Computed values

When Mn₂SCl₂ (space group C2/m) is calculated with optB88-vdW, the maximum site-projected spin moment is 4.265 μ_B.
When Rb₂CrH₅ (space group P4/mmm) is calculated with PBEsol+SOC (remark: not the ground state), the maximum site-projected spin moment is 2.879 μ_B and the max. abs. orbital moment on a single atom is 0.016 μ_B.
We ran LDA on CuGaCr₄S₈ (space group F4̄3m) (remark: not the ground state; doubtful: the moment doesn't fit the electron count, so bands are partly filled on this k-mesh) and found that its maximum site-projected spin moment is 3.178 μ_B. Measurements on it find an ordered moment of 2.47 μB (for Cr, 2 K, powder neutron diffraction).
When CuMoO₄ (space group C2/c) is calculated with HSE06, the maximum site-projected spin moment is 0.736 μ_B.
We ran PBEsol on MnSe2O5 (space group C2/c) and found that its maximum site-projected spin moment is 4.230 μ_B.
We ran r2SCAN on RbUO₃ (space group Pm3̄m) and found that its maximum site-projected spin moment is 1.086 μ_B. In experiments on it, the ordered moment is 0.2 μB (for U, low-temperature neutron powder diffraction).
When Sn at the Co position in double perovskite Sr₂CoNbO₆ (space group Fm3̄m) (substituted fraction x = 1/4) is calculated with r2SCAN, the maximum site-projected spin moment is 2.978 μ_B.
We ran PBEsol on Ba₆Ni₅O₁₅ (space group R32) and found that its maximum site-projected spin moment is 1.482 μ_B.
We ran LDA on the (1 1 0) elpasolite K₂NaCrF₆ surface (5.8 Å thick film) and found that its maximum site-projected spin moment is 2.683 μ_B.
We ran HSE03 on BaCoTaO₅ (space group C2/c) and found that its maximum site-projected spin moment is 3.030 μ_B.
When Mn₂Cl₂BrI (space group Cm) is calculated with vdW-DF-cx, the maximum site-projected spin moment is 4.488 μ_B.
When Cs₂FeF₄ (space group I4/mmm) is calculated with HSE06, the maximum site-projected spin moment is 3.577 μ_B.